Ga4Hg11P4Cl16 in C2/m, #12, -1% axial strain in the [001] direction | LDA | a-axis lattice constant: 12.73 Å | unit-cell edge length b: 7.016 Å | unit-cell parameter c: 21.54 Å | density: 5.497 g/cc | average nearest-neighbor distance: 2.258 Å | minimum distance from Ga to its nearest neighbors: 2.131 Å [experiment: Ga4Hg11P4Cl16 (C2/m): a = 12.762, b = 7.353, c = 22.04 Å (293 K, X-ray diffraction, on the paper's own axes)]
rhombohedral aluminum carbide in R-3m, #166, +4.5% (0001) biaxial strain | GGA-PBE | a-axis lattice constant: 3.505 Å | unit-cell parameter c: 24.80 Å | density: 2.718 g/cc | average nearest-neighbor distance: 2.006 Å | minimum distance from Al to its nearest neighbors: 1.924 Å | maximum first-shell bond length around aluminum: 2.132 Å [experiment: unstrained Al4C3 (R-3m): a = 3.33, c = 24.89 Å (X-ray diffraction), density = 2.99 g/cm³ (theoretical density)]
MoNb3O8 in Cmmm, #65, -2% (100) biaxial strain | r²SCAN | a-axis lattice constant: 6.750 Å | unit-cell edge length b: 6.981 Å | unit-cell parameter c: 5.793 Å | density: 6.115 g/cc | average nearest-neighbor distance: 1.987 Å | minimum distance from Nb to its nearest neighbors: 1.958 Å
BiSnSbTe4 in R3m, #160 | rev-vdW-DF2 | a-axis lattice constant: 4.407 Å | unit-cell parameter c: 41.60 Å | density: 6.835 g/cc | average nearest-neighbor distance: 3.105 Å
In3P2As in P3m1 | GGA-PBEsol | a-axis lattice constant: 4.206 Å | unit-cell parameter c: 10.30 Å | density: 5.065 g/cc | average nearest-neighbor distance: 2.559 Å
Ni5Co3Si3Ge in Pm, #6 | GGA-PBEsol | a-axis lattice constant: 4.931 Å | unit-cell edge length b: 3.691 Å | unit-cell parameter c: 7.053 Å | density: 8.113 g/cc | average nearest-neighbor distance: 2.304 Å | β angle of the conventional unit cell: 90.08 °
GaSb (gallium antimonide), +2% axial strain in the [111] direction | GGA-PBE | a-axis lattice constant: 6.238 Å | density: 5.243 g/cc | average nearest-neighbor distance: 2.694 Å | minimum distance from Sb to its nearest neighbors: 2.694 Å | maximum first-shell bond length around antimony: 2.721 Å | average transverse strain: -0.356 % [experiment: unstrained GaSb (zincblende, F-43m): a = 6.096 Å (300 K), density = 5.63 g/cm³ (300 K)]
B3AlP2Sb2 in Amm2, #38 | r²SCAN | a-axis lattice constant: 3.487 Å | unit-cell edge length b: 7.385 Å | unit-cell parameter c: 10.50 Å | density: 4.479 g/cc | average nearest-neighbor distance: 2.132 Å | minimum distance from Al to its nearest neighbors: 2.301 Å
SiGe in R-3m, #166 | GGA-PBE | a-axis lattice constant: 3.961 Å | unit-cell parameter c: 19.38 Å | density: 3.811 g/cc | average nearest-neighbor distance: 2.392 Å
ZnMgSe2 in P3m1, #156, -1.6% (0001) biaxial strain | GGA-PBEsol | a-axis lattice constant: 4.020 Å | unit-cell parameter c: 6.793 Å | density: 4.324 g/cc | average nearest-neighbor distance: 2.462 Å | minimum distance from Mg to its nearest neighbors: 2.513 Å | maximum first-shell bond length around magnesium: 2.579 Å
VTaSi4 in P2, #3 | GGA-PBE | a-axis lattice constant: 4.679 Å | unit-cell edge length b: 12.99 Å | unit-cell parameter c: 4.700 Å | β angle of the conventional unit cell: 119.6 °
In6As3SbP2 in P31m, #157 | GGA-PBEsol | a-axis lattice constant: 7.436 Å | unit-cell parameter c: 7.054 Å | density: 5.395 g/cc | average nearest-neighbor distance: 2.602 Å | minimum distance from As to its nearest neighbors: 2.636 Å | maximum first-shell bond length around arsenic: 2.642 Å
wurtzite InP in P63mc, -1% biaxial strain in the (0001) plane | GGA-PBEsol | a-axis lattice constant: 4.101 Å | unit-cell parameter c: 6.838 Å | density: 4.861 g/cc | average nearest-neighbor distance: 2.525 Å | minimum distance from In to its nearest neighbors: 2.525 Å | maximum first-shell bond length around indium: 2.542 Å [experiment: InP (P63mc): a = 4.142, c = 6.801 Å (nanostructure, X-ray diffraction); unstrained InP (F-43m): density = 4.787 g/cm³ (300 K)]
Ti4HfS3Se7 in P3m1, #156 | r2SCAN+D3(BJ) | a-axis lattice constant: 3.545 Å | unit-cell parameter c: 29.83 Å | density: 5.211 g/cc | average nearest-neighbor distance: 2.519 Å | minimum distance from Ti to its nearest neighbors: 2.425 Å | maximum first-shell bond length around titanium: 2.573 Å
BiSb3Se3Te3 in R3m, -1.5% biaxial strain in the (001) plane | r2SCAN+D3(BJ) | a-axis lattice constant: 4.115 Å | unit-cell parameter c: 61.10 Å | density: 6.638 g/cc | average nearest-neighbor distance: 2.944 Å | minimum distance from Bi to its nearest neighbors: 3.010 Å | maximum first-shell bond length around bismuth: 3.069 Å
SnTiSr2O6 in P4/mmm, #123 | GGA-PBEsol | a-axis lattice constant: 5.622 Å | unit-cell parameter c: 3.994 Å | density: 5.759 g/cc | average nearest-neighbor distance: 2.130 Å | minimum distance from Sr to its nearest neighbors: 2.811 Å | maximum first-shell bond length around strontium: 2.818 Å
SiSe2 (silicon diselenide) in P6_222, #180 | r²SCAN | a-axis lattice constant: 6.714 Å | unit-cell parameter c: 7.316 Å | density: 3.245 g/cc | average nearest-neighbor distance: 2.298 Å | min. NN distance for Si: 2.298 Å [experiment: SiSe2 (phase not stated): density = 3.665 g/cm³]
rhombohedral perovskite potassium niobate | GGA-PBE | a-axis lattice constant: 5.735 Å | unit-cell parameter c: 7.059 Å | density: 4.460 g/cc | average nearest-neighbor distance: 2.071 Å [experiment: KNbO3 (Amm2): density = 4.64 g/cm³ (298 K)]
α-VSO5, in the ferromagnetic phase | GGA-PBEsol | a-axis lattice constant: 6.260 Å | unit-cell parameter c: 4.082 Å | density: 3.384 g/cc | average nearest-neighbor distance: 1.517 Å [experiment: VSO5 (α, P4/n): a = 6.261, c = 4.101 Å (powder), density = 3.36 g/cm³ (powder, X-ray density)]
Pb3HfNb2O9 in Cmmm | GGA-PBEsol | a-axis lattice constant: 5.767 Å | unit-cell edge length b: 17.16 Å | unit-cell parameter c: 4.060 Å | density: 9.339 g/cc | average nearest-neighbor distance: 2.182 Å | minimum distance from Pb to its nearest neighbors: 2.810 Å
AlGa7P8 in P-4m2, #115 | GGA-PBEsol | a-axis lattice constant: 3.850 Å | unit-cell parameter c: 21.76 Å | density: 3.928 g/cc | average nearest-neighbor distance: 2.356 Å | minimum distance from Ga to its nearest neighbors: 2.355 Å | maximum first-shell bond length around gallium: 2.359 Å
alpha-quartz SiO2 in P3221, -1% biaxial strain in the (0001) plane | GGA-PBEsol | a-axis lattice constant: 4.909 Å | unit-cell parameter c: 5.464 Å | density: 2.625 g/cc | average nearest-neighbor distance: 1.620 Å | minimum distance from O to its nearest neighbors: 1.620 Å | maximum first-shell bond length around oxygen: 1.625 Å [experiment: unstrained SiO2 (alpha-quartz, P3121): a = 4.913, c = 5.405 Å (powder XRD); unstrained SiO2 (β-quartz (low-temperature form, trigonal), P3121): density = 2.65 g/cm³ (293 K)]
CuPt-ordered Ga2PAs | GGA-PBE | a-axis lattice constant: 3.977 Å | unit-cell parameter c: 19.49 Å | density: 4.578 g/cc | average nearest-neighbor distance: 2.411 Å
cubic aluminum fluoride | GGA-PBEsol | a-axis lattice constant: 3.627 Å | density: 2.924 g/cc | average nearest-neighbor distance: 1.813 Å | minimum distance from F to its nearest neighbors: 1.813 Å | maximum first-shell bond length around fluorine: 1.813 Å [experiment: AlF3 (trigonal, R-3c): density = 3.1 g/cm³]